| Compound | Symmetry | System | Functional | Result | observed |
|---|---|---|---|---|---|
| rhombohedral H₃NTi₄ | R3̄m, rhombohedral | - | DFT (r2SCAN) | heat of formation -0.79 eV/atom | - |
| cubic AlCrF₆K₂ | Fm3̄m, cubic | - | r²SCAN+U | magnetization M 0.50 Bohr magnetons per atom | - |
| TlC4F | P1 | - | DFT (r2SCAN) | average volume per atom 14.8 A^3/atom | - |
| trigonal GaGeY | P3m1, trigonal | - | DFT (r2SCAN) | average volume per atom 21.0 A^3/atom | - |
| rhombohedral silicon arsenide | R3m, rhombohedral | - | DFT (r2SCAN) | average volume per atom 23.9 A^3/atom | - |
| monoclinic B₂ClH₅ | P2₁, monoclinic | - | r²SCAN+D4 | average volume per atom 12.7 A^3/atom | - |
| orthorhombic Cs₂P₂Si | Ibam, orthorhombic | - | an optimally tuned hybrid (PBE-based, with a spin-orbit correction) | min. direct gap minus Eg (optimally tuned hybrid DFT) 0.32 eV | - |
| rhombohedral B₁₂ClH₁₂K₃ | R3̄m, rhombohedral | - | GW (G0W0 from r²SCAN) | calculated band-gap energy 8.05 eV | - |
| Cs2Pt3Se4 | Fmmm | - | HSEsol | calculated minimum direct band gap 2.37 eV; theoretical density 7.46 g/cm³; formation energy with respect to competing phases -37 meV/atom | - |
| hexagonal B₂NaNi₃ | P6₂22, hexagonal | - | DFT (r2SCAN) | magnetization M 0.00 Bohr magnetons per atom | - |
| tetragonal Al₅LaNi₃ | P4mm, tetragonal | - | DFT-PBE | magnetization M 0.00 Bohr magnetons per atom | - |
| trigonal sodium bismuth fluoride | P3, trigonal | - | hybrid DFT (HSE06) | calculated minimum direct band gap 6.68 eV | - |
| tetragonal Cl₆MnPdRb₂ | P4/mmm, tetragonal | transition: Néel | PBE force theorem, mean field | Néel temperature in the mean-field approximation (force theorem) 572 K | - |
| monoclinic MnO₄Si | C2/m, monoclinic | - | r²SCAN+U | heat of formation -2.35 eV/atom | - |
| LiCrVF6 | P42nm | - | r²SCAN+rVV10 | heat of formation -3.16 eV/atom | - |
| tetragonal BiIO₂Zn | P4mm, tetragonal | - | r²SCAN+rVV10 | magnetization M 0.00 Bohr magnetons per atom | - |
| tetragonal CaS₂Yb | P4/mmm, tetragonal | - | DFT (r2SCAN) | bulk modulus B0 63 GPa | - |
| tetragonal CaO₄SrV | I4mm, tetragonal | - | r²SCAN+U | largest local moment 0.75 μ_B; net magnetization 0.00 T; E(lowest non-FM order) − E(FM) -71 meV per magnetic atom | - |
| orthorhombic Ag₂MnSe₄Sn | Pmn2₁, orthorhombic | - | DFT-PBE | calculated minimum direct band gap 0.08 eV | - |
| orthorhombic distrontium silicide | - | - | DFT-PBE | average volume per atom 33.5 A^3/atom | volume 33.35 Å³/atom (diffraction) |
| Cs2InCrCl6 | Fm-3m | - | r²SCAN+U | formation energy with respect to competing phases 25 meV/atom | - |
| tetragonal Ag₂PS₄Tl | I4̄2m, tetragonal | - | r²SCANh | magnetization M 0.00 Bohr magnetons per atom | - |
| trigonal HfNaSe₂ | P3̄m1, trigonal | - | DFT (r2SCAN) | theoretical density 6.69 g/cm³; formation energy with respect to competing phases 44 meV/atom; atomization energy per atom 4.56 eV/atom; total DOS at the Fermi energy 0.42 per eV per atom | - |
| tetragonal Ca₂H₇Rb₃ | I4/mmm, tetragonal | - | DFT-PBE | magnetization M 0.00 Bohr magnetons per atom | - |